Calculated properties

tantalum vanadium tungsten carbide TaV<sub>2</sub>W<sub>3</sub>C<sub>3</sub> in #156
functional: DFT (r2SCAN)
calculated band gap: 0.00 eV

Ta2NbRu2Cu in P4mm
functional: hybrid DFT (HSE06)
calculated band gap: 0.00 eV

Mn-Fe-Sn compound Mn<sub>2</sub>FeSn in #216
functional: hybrid DFT (HSE06)
calculated band gap: 0.00 eV

aluminum scandium oxide AlScO<sub>3</sub> in #11
functional: r2SCAN+rVV10
calculated band gap: 4.95 eV

Au-Ag-Ga compound Au<sub>2</sub>AgGa in #139
functional: HSE03+SOC
calculated band gap: 0.00 eV

CuNa<sub>4</sub>KO<sub>2</sub>Se in #123
functional: N12
calculated band gap: 1.58 eV

AlSiCN in #156, (0001) biaxial strain, ε = +2.4%
functional: r2SCAN50
calculated band gap: 7.23 eV

Al<sub>2</sub>In<sub>3</sub>N<sub>3</sub>P<sub>2</sub> in #160
functional: AM05
calculated band gap: 0.00 eV

Sr<sub>2</sub>GeO<sub>4</sub> in #40, (010) biaxial strain, ε = -3%
functional: DFT (r2SCAN)
calculated band gap: 3.89 eV

MgSc2Pd3 in P4/mmm, at 2.5 GPa
functional: AM05
calculated band gap: 0.00 eV

orthorhombic InLaO<sub>3</sub> in #62, uniaxial strain ∥ [100]: -0.75%
functional: r2SCAN0
calculated band gap: 5.64 eV

2H-MoTe2 in P63/mmc, -3% biaxial strain in the (0001) plane
functional: LDA (VWN)
calculated band gap: 0.68 eV
measured: MoTe2 (P63/mmc): band gap = 0.85 eV (ionic gate spectroscopy)

La-Cd compound La<sub>3</sub>Cd<sub>2</sub> in #139
functional: hybrid DFT (HSE06)
calculated band gap: 0.00 eV

tantalum tungsten arsenide TaWAs<sub>2</sub> in #44
functional: hybrid DFT (HSE06)
calculated band gap: 0.00 eV

Pt-Sn compound Pt<sub>7</sub>Sn in #225
functional: r2SCAN-L
calculated band gap: 0.00 eV

RuCu3 in Pm-3m
functional: DFT-LDA
calculated band gap: 0.00 eV